Simulation summary

When B2 MgY is calculated with r2SCAN, the formation enthalpy is -0.12 eV/atom. As measured, MgY (Pm-3m) has a formation enthalpy of -25.2 kJ/mol (powder).
When Cu$_{3}$PS$_{4}$ (Pmn2$_{1}$) is calculated with r2SCAN, the formation enthalpy is -0.37 eV/atom.
We ran r2SCAN+rVV10 on CsCl-type RhY and found that its formation enthalpy is -0.86 eV/atom. In the lab, it shows a formation enthalpy of -152.2 kJ/mol (powder, direct synthesis calorimetry at 1473 K).
When Fe$_{3}$Li$_{5}$Sb$_{2}$O$_{10}$ (P1) is calculated with r2SCAN+U, the formation enthalpy is -1.82 eV/atom.
When Au$_{5}$Pt$_{4}$ (I4/mmm) is calculated with vdW-DF-cx, the formation enthalpy is 0.04 eV/atom.
When Sn$_{2}$Pd$_{9}$Ta (P4/mmm) is calculated with r2SCAN, the formation enthalpy is -0.46 eV/atom.
We ran r2SCAN+rVV10 on In$_{4}$AsTe$_{3}$ (I4/mmm) and found that its formation enthalpy is -0.33 eV/atom.
We ran r2SCAN+U on ZnSO$_{4}$ (Cmcm) and found that its formation enthalpy is -1.67 eV/atom. Experiment gives ZnSO4 (orthorhombic, Pnma) a formation enthalpy of -980 kJ/mol.
When BaCu (P63/mmc) is calculated with rev-vdW-DF2, the formation enthalpy is -0.10 eV/atom.
When AlHf$_{4}$P (I422) is calculated with r2SCAN, the formation enthalpy is -0.76 eV/atom.
When MnSrSb$_{2}$ (P4/nmm) is calculated with r2SCAN, the formation enthalpy is -0.76 eV/atom.
We ran r2SCAN+rVV10 on Pd5SnSe2 (I4/mmm) and found that its formation enthalpy is -0.42 eV/atom.